{"compound": "AlCu", "space_group": "P3m1", "method": "GGA-PBEsol", "lattice constant a [Å]": 2.745, "lattice constant c [Å]": 8.268, "density [g/cm³]": 5.574, "mean distance to the nearest neighbour [Å]": 2.531, "expt.": "AlCu (body-centered orthorhombic): density = 5.13 g/cm³"}
{"compound": "B2AsSb", "space_group": "P-4m2", "system": "-0.75% biaxial strain in the (001) plane", "method": "GGA-PBEsol", "lattice constant a [Å]": 3.508, "lattice constant c [Å]": 5.043, "density [g/cm³]": 5.839, "mean distance to the nearest neighbour [Å]": 2.132, "shortest distance from Sb to its first shell of neighbours [Å]": 2.222, "longest distance from Sb to its first shell of neighbours [Å]": 2.222}
{"compound": "α-quartz silicon(IV) oxide", "system": "(0001) plane strained biaxially by -0.5%", "method": "GGA-PBEsol", "lattice constant a [Å]": 4.934, "lattice constant c [Å]": 5.459, "density [g/cm³]": 2.601, "mean distance to the nearest neighbour [Å]": 1.621, "shortest distance from O to its first shell of neighbours [Å]": 1.621, "longest distance from O to its first shell of neighbours [Å]": 1.625, "expt.": "unstrained SiO2 (quartz, P3121): a = 4.91, c = 5.394 Å; unstrained SiO2 (β-quartz (low-temperature, trigonal), P3121): density = 2.65 g/cm³ (298 K)"}
{"compound": "half-Heusler TaRuSb", "method": "GGA-PBEsol", "lattice constant a [Å]": 6.123, "density [g/cm³]": 11.68, "mean distance to the nearest neighbour [Å]": 2.651, "mean distance from Ta to its 4 nearest neighbours [Å]": 2.651, "expt.": "a = 6.135 Å (experimental value quoted from Evers et al.)"}
{"compound": "V3Co", "space_group": "Pm-3n", "method": "GGA-PBEsol", "lattice constant a [Å]": 4.590, "density [g/cm³]": 7.272, "mean distance to the nearest neighbour [Å]": 2.363, "expt.": "a = 4.68 Å (A15)"}
{"compound": "AuCd-type MoIr", "method": "GGA-PBEsol", "lattice constant a [Å]": 4.409, "lattice constant b [Å]": 2.745, "lattice constant c [Å]": 4.797, "density [g/cm³]": 16.48, "mean distance to the nearest neighbour [Å]": 2.701, "expt.": "a = 4.429, b = 2.752, c = 4.804 Å (polycrystal, X-ray powder diffraction, on the paper's own axes)"}
{"compound": "K2PdC2", "space_group": "P-3m1", "method": "GGA-PBEsol", "lattice constant a [Å]": 5.092, "lattice constant c [Å]": 5.225, "density [g/cm³]": 2.953, "mean distance to the nearest neighbour [Å]": 2.098, "shortest distance from Pd to its first shell of neighbours [Å]": 1.977, "longest distance from Pd to its first shell of neighbours [Å]": 1.977, "expt.": "a = 5.106 Å (298 K, neutron powder diffraction)"}
{"compound": "cubic tripotassium bismuthide", "system": "external pressure of 0.5 GPa", "method": "r²SCAN", "lattice constant a [Å]": 8.508, "density [g/cm³]": 3.519, "mean distance to the nearest neighbour [Å]": 3.684, "shortest distance from K to its first shell of neighbours [Å]": 3.684, "longest distance from K to its first shell of neighbours [Å]": 3.684, "change in volume [%]": -3.382, "expt.": "K3Bi (HT, BiF3 type, Fm-3m) at ambient pressure: a = 8.805 Å (phase stable above 673 K); K3Bi (hexagonal, P63/mmc) at ambient pressure: density = 2.98 g/cm³ (calculated (X-ray) density)"}
{"compound": "MgZnSe2", "space_group": "P63mc", "method": "GGA-PBEsol", "lattice constant a [Å]": 4.084, "lattice constant c [Å]": 13.44, "density [g/cm³]": 4.237, "mean distance to the nearest neighbour [Å]": 2.474}
{"compound": "ordered In0.5Ga0.5N", "space_group": "R-3m", "method": "GGA-PBEsol", "lattice constant a [Å]": 3.138, "lattice constant c [Å]": 15.46, "density [g/cm³]": 8.031, "mean distance to the nearest neighbour [Å]": 2.189, "shortest distance from Ga to its first shell of neighbours [Å]": 2.153, "longest distance from Ga to its first shell of neighbours [Å]": 2.153}
{"compound": "NaCl-type lithium hydride", "method": "GGA-PBEsol", "lattice constant a [Å]": 3.974, "density [g/cm³]": 0.841, "mean distance to the nearest neighbour [Å]": 1.987, "mean distance from H to its 6 nearest neighbours [Å]": 1.987, "expt.": "a = 4.08 Å (NaCl type, 298 K), density = 0.775 g/cm³ (single crystal, 298 K, 7Li isotope)"}
{"compound": "geikielite (magnesium titanium trioxide)", "space_group": "R-3", "method": "GGA-PBEsol", "lattice constant a [Å]": 5.050, "lattice constant c [Å]": 13.85, "density [g/cm³]": 3.913, "mean distance to the nearest neighbour [Å]": 1.901, "shortest distance from Ti to its first shell of neighbours [Å]": 1.865, "longest distance from Ti to its first shell of neighbours [Å]": 2.095, "expt.": "a = 5.054, c = 13.905 Å (geikielite, powder, 298 K, after cooling from 890 C, X-ray diffraction), density = 3.895 g/cm³ (geikielite)"}